Crystal, Symmetry, System, Method, Result, measured
cubic BaPbO3, "Pm-3m, #221", -, WC, cell volume per atom 16.1 Å³/atom, BaPbO3 (C2/m): volume = 15.47 Å³/atom (diffraction)
triclinic Cd2SiSeS3, "P1, #1", -, DFT-PBEsol, lowest zone-centre optic mode frequency (negative when imaginary) 60.03 cm-1, -
RuCu4Al5, P4/m, -, WC, density of electronic states g(E) within roughly 0.2 eV on either side of the Fermi level 0.217 states/eV per atom, -
hexagonal AgCu2Ga, "P-6m2, #187", -, DFT-PBEsol, θD^el 312.2 K, -
ZnIn3AsTe4, P1, -, DFT-HSE06, lowest zone-centre optic mode frequency (negative when imaginary) 54.92 cm-1, -
orthorhombic Co3Al2Ge, "Cmmm, #65", at the lattice parameters of Co3Ga2Ge, vdW-DF2, density of electronic states g(E) within roughly 0.2 eV on either side of the Fermi level 0.452 states/eV per atom; spin polarisation near the Fermi level 45.14 %; maximum spin magnetic moment on a single atom 0.601 μ_B, -
rhombohedral VSn, "R-3m, #166", at the lattice parameters of SiSn, DFT-PBEsol, lowest zone-centre optic mode frequency (negative when imaginary) -115.6 cm-1, -
wurtzite BeO, -, -2% isotropic strain within the (10-10) plane, MN12-SX, theoretical direct band gap 9.879 eV, unstrained BeO (P63mc): band gap = 10.6 eV
RbAuSe, Cmcm, -, DFT-r2SCAN, hole effective mass (harmonic mean over directions) 0.835 m0, -
tetragonal HfPdIn2, "P4/mmm, #123", -, PET-MAD-S 1.6 (machine-learned potential), lowest zone-centre optic mode frequency (negative when imaginary) 81.53 cm-1, -
Heusler Co2MnGa, Fm-3m, +1.5% uniaxial strain along [111], DFT-PBEsol, cell volume per atom 11.3 Å³/atom, -
monoclinic SnGeSi2O8, "C2/m, #12", -, DFT-PBEsol, B0 251 GPa, -